Computed values

formula; space group; measured; theory; result
monoclinic BaPd2As2; C2/m; -; r2SCAN; mean atomic volume 21 A^3/atom
monoclinic N2O6I2; C2; -; r2SCAN+D4; mean atomic volume 21 A^3/atom
tetragonal Sr2CrNbO6; I4/m; -; r2SCAN+rVV10; "mass per unit volume 5.70 g/cm3; energy relative to competing phases -93 meV per atom; cohesive energy 6.30 eV per atom"
KNaV2O6; C2/c; -; r2SCAN+rVV10; formation energy per atom -2.6 eV per atom
monoclinic V2O3(OH); P21/m; -; r2SCAN+U; computed smallest valence-to-conduction band separation at the same k-point 0.66 eV
Sc4PtSi; P21/m; -; r2SCAN; computed VBM–CBM gap 0.0 eV
cubic CsLuF4; Fd-3m; -; PBE0; "computed smallest valence-to-conduction band separation at the same k-point 6.77 eV; mass per unit volume 6.08 g/cm3; energy relative to competing phases 246 meV per atom"
monoclinic HfFe6Be6; C2/m; -; r2SCAN; "maximum local magnetic moment 2.39 μB; net magnetization 0.98 T; absolute DOS spin polarization at E_F 11 %; energy of the lowest non-ferromagnetic order relative to the ferromagnetic state 90 meV per magnetic atom"
orthorhombic ScFeB4; Pbam; -; r2SCAN; mean atomic volume 9 A^3/atom
tetragonal Eu2BiO2; I4/mmm; -; r2SCAN; mean atomic volume 23 A^3/atom
trigonal NdAlTeO6; P-31c; -; r2SCAN+rVV10; formation energy per atom -2.6 eV per atom
YNi3Si2; P6/mmm; -; r2SCAN; mean atomic volume 14 A^3/atom
O3-LiCrO2; -; ordered moment 2.68 μB (for Cr, give or take 0.13); r2SCAN; "maximum local magnetic moment 2.37 μB; net magnetization 0.00 T; energy of the lowest non-ferromagnetic order relative to the ferromagnetic state -66 meV per magnetic atom"
Ag2PbO2; C2/c; -; r2SCAN+rVV10; formation energy per atom -0.6 eV per atom
tetragonal LaFeSb2; P4/nmm; -; PBE; "mass per unit volume 7.25 g/cm3; energy relative to competing phases 83 meV per atom; cohesive energy 4.21 eV per atom; density of states at the Fermi level 0.75 per eV per atom"
orthorhombic LiAlC; Pnma; -; evGW0; computed VBM–CBM gap 2.0 eV